Simulation summary

1. Cu2MnZrS4 in No. 42, substitutional magnesium on the copper site (Mg_{Cu}), 1 in 8: HSE06 hybrid DFT calculated widest DOS gap near the Fermi level E_F 1.284 eV, calculated highest occupied to lowest unoccupied eigenvalue gap 0.883 eV, total magnetization of the cell 1 μB, highest spin magnetic moment among all atomic sites 4.447 μB
2. kesterite-type Cu2ZnGeS4: DFT (PBEsol) calculated widest DOS gap near the Fermi level E_F 0.649 eV, calculated highest occupied to lowest unoccupied eigenvalue gap 0.649 eV [measured: band gap 2.11 eV (10 K, optical transmission)]
3. Cu3Ga3Se2Te4 in No. 5: revPBE0 calculated widest DOS gap near the Fermi level E_F 1.940 eV, calculated highest occupied to lowest unoccupied eigenvalue gap 1.940 eV
4. K2AlH5 in No. 123, substitutional lead on the aluminum site (Pb_{Al}), 1 in 4: r2SCAN+rVV10 (remark: doubtful: the moment doesn't fit the electron count, so bands are partly filled on this k-mesh) calculated widest DOS gap near the Fermi level E_F 0.699 eV, calculated highest occupied to lowest unoccupied eigenvalue gap 0.000 eV